First-principles data

Formula & Space group & System & Theory & Remark & Result & observed \\
\hline
GeSiCSn & P3m1 & at 3 GPa & DFT-LDA & - & computed VBM–CBM gap 0.00 eV & - \\
MnFeCo & P3m1 & +2.4% uniaxial strain along [11-20] & MEAM (force field) & - & energy relative to the unstrained structure 3.040 meV per atom; σ (uniaxial, tension positive) 3.339 GPa & - \\
NiPt & P4/mmm & lattice parameters set to NiFe values & GGA-PBEsol & - & aggregate shear-wave velocity V$_{S}$ 3.041 km s⁻¹; Debye characteristic temperature from elastic data 461.6 K & - \\
GeHf$_{2}$O$_{6}$ & C2 & +3.6% biaxial strain parallel to (100) & SevenNet-l3i5 (machine-learned potential) & - & energy relative to the unstrained structure 7.137 meV per atom; direction-averaged in-plane stress σ$_{ip}$ (positive for tension) 1.835 GPa & - \\
tin antimonide & P6$_{3}$/mmc & - & GGA-PBEsol & - & density of electronic states g(E) within roughly 0.4 eV on either side of the Fermi level 0.464 states/eV per atom & - \\
PtPdSi$_{2}$ & Pmn2$_{1}$ & +0.8% uniaxial strain parallel to [100] & GGA-PBEsol & - & density of electronic states g(E) within roughly 0.2 eV on either side of the Fermi level 0.228 states/eV per atom; energy relative to the unstrained structure 0.382 meV per atom; σ (uniaxial, tension positive) 0.924 GPa & - \\
InGa2Sb3 & P3m1 & - & PET-OMat-S (machine-learned potential) & - & volume per atom 32.2 Å3/atom & - \\
beta-quartz silicon(IV) oxide & - & - & GGA-PBEsol & - & frequency of the lowest Γ-point optical mode (negative values denote imaginary frequencies) -65.14 1/cm & - \\
Ta$_{2}$N$_{2}$PBr & Pc & - & r2SCAN meta-GGA & - & density of electronic states g(E) within roughly 0.4 eV on either side of the Fermi level 0.341 states/eV per atom & - \\
InGa2ScN4 & P-42m & +1% uniaxial strain along [100] & GGA-PBEsol & - & volume per atom 13.1 Å3/atom & - \\
AlInGa2Zn2O8 & Pm & -1% uniaxial strain along [100] & GGA-PBEsol & - & conduction-band effective mass 0.22 m0 & - \\
AgInCuSn & Pm & at 6 GPa & WC & - & density of electronic states g(E) within roughly 0.2 eV on either side of the Fermi level 0.329 states/eV per atom & - \\
MgHg$_{2}$ZnSe$_{4}$ & I$\bar{4}$2m & - & GGA-PBEsol & doubtful: the gap is so narrow that the bands may be inverted & orientationally averaged effective hole mass (harmonic average) 0.108 m0 & - \\
Sr$_{2}$HfTiO$_{6}$ & P4/mmm & at 5 GPa & GGA-PBEsol & doubtful & conduction-band effective mass 0.63 m0 & - \\
beta-pyrochlore CsOs$_{2}$O$_{6}$ & - & +1.5% biaxial strain parallel to (001) & GGA-PBE & - & density of electronic states g(E) within roughly 0.4 eV on either side of the Fermi level 0.641 states/eV per atom; energy relative to the unstrained structure 5.292 meV per atom; direction-averaged in-plane stress σ$_{ip}$ (positive for tension) 3.675 GPa & - \\
Al$_{4}$P$_{3}$N & P$\bar{4}$3m & - & DFT-LDA & - & volume per atom 17.0 Å3/atom & - \\
InGaAlP3 & P3m1 & +1.5% shear strain between [0001] and [11-20] & GGA-PBE & - & computed E$_{g}$^dir 0.975 eV & - \\
Ge$_{2}$C & P$\bar{3}$m1 & - & DFT-LDA & - & density of electronic states g(E) within roughly 0.2 eV on either side of the Fermi level 0.261 states/eV per atom & - \\
metallic silver & - & - & PET-OMAD-S (machine-learned potential) & - & incompressibility 112 GPa & bulk modulus 100.7 GPa (298 K, isothermal) \\
PrTl$_{3}$ & Pm$\bar{3}$m & - & GGA-PBE & not the ground state & volume per atom 28.7 Å3/atom & volume 26.83 Å³/atom (diffraction) \\
Cu$_{2}$Cd$_{3}$P$_{10}$ & R3m & +1% uniaxial strain parallel to [1$\bar{1}$00] & GGA-PBEsol & - & cell parameter a 7.435 Å; unit-cell parameter c 17.93 Å; ρ 4.523 g/cm³; average distance from each atom to its closest neighbor 2.276 Å; smallest first-neighbour distance of phosphorus 2.184 Å; longest P bond length in the first coordination shell 2.312 Å & - \\
W2MoSi6 & C222 & +1.5% biaxial strain in the (001) plane & MACE-MPA-0 (machine-learned potential) & - & frequency of the lowest Γ-point optical mode (negative values denote imaginary frequencies) 115.3 1/cm & - \\
β-TaNO & P21/c & -0.75% uniaxial strain along [100] & DFT-LDA & - & orientationally averaged effective hole mass (harmonic average) 1.233 m0; energy relative to the unstrained structure 0.689 meV per atom; σ (uniaxial, tension positive) -2.595 GPa & - \\
Pb$_{2}$AlTaO$_{6}$ & P4/mmm & under +4.5% shear between [001] and [110] & PET-OMat-S+D3(BJ) (machine-learned potential) & - & energy relative to the unstrained structure 8.502 meV per atom; shear stress τ 4.898 GPa & - \\
B$_{2}$PN & - & two-dimensional (2D) nanosheet, +0.8% uniaxial strain along the shortest lattice vector & GGA-PBE & - & lateral strain ε$_{lat}$ (in-plane) -0.192 % & - \\
BaSrV$_{4}$O$_{8}$ & P2$_{1}$ & - & PBE+U & - & cell parameter a 5.640 Å; lattice parameter b 9.465 Å; unit-cell parameter c 8.667 Å; cell angle beta (conventional cell) 93.60 deg & - \\
HfZr$_{2}$S$_{6}$ & P$\bar{3}$m1 & -3% biaxial strain parallel to (0001) & rev-vdW-DF2 & - & computed VBM–CBM gap 0.00 eV & - \\
BiNb2PS4 & P-3m1 & - & WC & - & computed VBM–CBM gap 0.00 eV & - \\
ZrNbF6 & Fm-3m & +0.5% biaxial strain in the (111) plane & PW91 & - & density of electronic states g(E) within roughly 0.2 eV on either side of the Fermi level 1.064 states/eV per atom; energy relative to the unstrained structure 0.052 meV per atom; direction-averaged in-plane stress σ$_{ip}$ (positive for tension) 0.106 GPa & - \\
CuBiF$_{4}$ & R$\bar{3}$m & at 2.5 GPa & GGA-PBE & doubtful & orientationally averaged effective hole mass (harmonic average) 6.467 m0 & - \\
W3MoO12 & Pmm2 & +0.8% biaxial strain in the (001) plane & PET-MAD-S 1.6 (machine-learned potential) & without LO-TO splitting & highest phonon wavenumber at q = 0 (without LO–TO splitting) 991 1/cm & - \\
Li$_{2}$FeP$_{2}$Se$_{6}$ & P312 & - & PET-OMat-S (machine-learned potential) & - & volume per atom 22.3 Å3/atom & - \\